DFT results

pyrite-type rhodium diselenide by r2SCAN → atomic volume 18.4 A^3/atom [measured: volume = 17.84 Å³/atom (diffraction)]
sodium hexafluoroaluminate (space group P2₁/c) by revTPSS → atomic volume 12.1 A^3/atom [measured: volume = 11.74 Å³/atom (diffraction)]
rocksalt europium selenide (space group Fm3̄m) by rVV10 → atomic volume 28.6 A^3/atom [measured: volume = 29.66 Å³/atom (diffraction)]
beta-thorium disilicide by r2SCAN → atomic volume 20.4 A^3/atom [measured: volume = 20.38 Å³/atom (diffraction)]
barium zinc pyrophosphate (space group P1̄) by B3LYP → atomic volume 14.0 A^3/atom [measured: volume = 13.01 Å³/atom (diffraction)]
Na2O (space group Fm-3m) by SCAN → atomic volume 13.7 A^3/atom [measured: volume = 14.25 Å³/atom (diffraction)]
NbF5 (space group C2/m) by PBEsol (remark: it relaxed far from the starting structure) → atomic volume 18.7 A^3/atom [measured: volume = 14.72 Å³/atom (diffraction)]
Er-Au compound ErAu₂ (space group I4/mmm) by PBE → atomic volume 20.8 A^3/atom [measured: volume = 19.94 Å³/atom (diffraction)]
palladium(II) selenide (space group P4₂/mbc) by r2SCAN → atomic volume 20.1 A^3/atom [measured: volume = 19.50 Å³/atom (153 K, diffraction)]
mullite-type Ga₄Bi₂O₉ by r2SCANh → atomic volume 12.9 A^3/atom [measured: volume = 11.52 Å³/atom (293 K, diffraction)]
cobalt triantimonide skutterudite by BLYP → atomic volume 25.4 A^3/atom [measured: volume = 23.69 Å³/atom (diffraction)]
AgTe (space group Pnma) by r2SCAN+rVV10 → atomic volume 25.9 A^3/atom [measured: volume = 25.74 Å³/atom (diffraction)]
IrSe2 (space group Pnma) by PBEsol → atomic volume 19.4 A^3/atom [measured: volume = 19.35 Å³/atom (diffraction)]
Tl3PS4 (space group Pnma) by revPBE (remark: it relaxed far from the starting structure) → atomic volume 34.5 A^3/atom [measured: volume = 26.53 Å³/atom (diffraction)]
cesium manganese bromide (space group P6₃/mmc) by RPBE → atomic volume 39.2 A^3/atom [measured: volume = 32.76 Å³/atom (diffraction)]
xenotime YPO4 (space group I41/amd) by revPBE+D3 → atomic volume 12.0 A^3/atom [measured: volume = 11.94 Å³/atom (diffraction)]
cubic Laves phase Ir₂Gd by PBE+D3 → atomic volume 17.8 A^3/atom [measured: volume = 17.93 Å³/atom (diffraction)]
cubic silver phosphate by vdW-DF3-opt2 → atomic volume 13.7 A^3/atom [measured: volume = 13.68 Å³/atom (diffraction)]
NaScSe₂O₆ (space group Pnma) by rev-vdW-DF2 → atomic volume 14.4 A^3/atom [measured: volume = 14.24 Å³/atom (298 K, diffraction)]
TlAsSe₂ (space group P2₁/c) by OFR2 → atomic volume 27.0 A^3/atom [measured: volume = 27.29 Å³/atom (293 K, diffraction)]
V₄Ba₂Te₃O₁₈ (space group C2/c) by LDA → atomic volume 14.0 A^3/atom [measured: volume = 15.09 Å³/atom (293 K, diffraction)]
orthorhombic osmium diboride (space group Pmmn) by r2SCAN, at 300 K with vibrations → atomic volume 9.2 A^3/atom [measured: volume = 9.18 Å³/atom (diffraction)]
D024 HfPd3 (space group P63/mmc) by revTPSS → atomic volume 15.5 A^3/atom [measured: volume = 15.57 Å³/atom (diffraction)]
Ag₂GeS₃ (space group Cmc2₁) by HSE06 → atomic volume 22.7 A^3/atom [measured: volume = 22.06 Å³/atom (diffraction)]
monoclinic cupric oxide (space group C2/c) by revTPSS → atomic volume 10.6 A^3/atom [measured: volume = 10.13 Å³/atom (diffraction)]
FeB-type YPt (space group Pnma) by BEEF-vdW → atomic volume 22.6 A^3/atom
hexavanadium tridecaoxide (space group C2/m) by vdW-DF2 → atomic volume 12.2 A^3/atom [measured: volume = 11.49 Å³/atom (diffraction)]
L12 Pt₃Fe (space group Pm3̄m) by RPBE → atomic volume 15.2 A^3/atom [measured: volume = 14.42 Å³/atom (diffraction)]
cobalt triphosphide skutterudite by RPBE → atomic volume 14.7 A^3/atom [measured: volume = 14.33 Å³/atom (diffraction)]
tetragonal barium titanate by SCAN → atomic volume 13.0 A^3/atom [measured: volume = 12.81 Å³/atom (298 K, diffraction)]
alpha-titanium(III) oxide by revTPSS → atomic volume 10.4 A^3/atom [measured: volume = 10.53 Å³/atom (diffraction)]
zinc selenite (space group Pbca) by rVV10 → atomic volume 13.8 A^3/atom [measured: volume = 13.40 Å³/atom (diffraction)]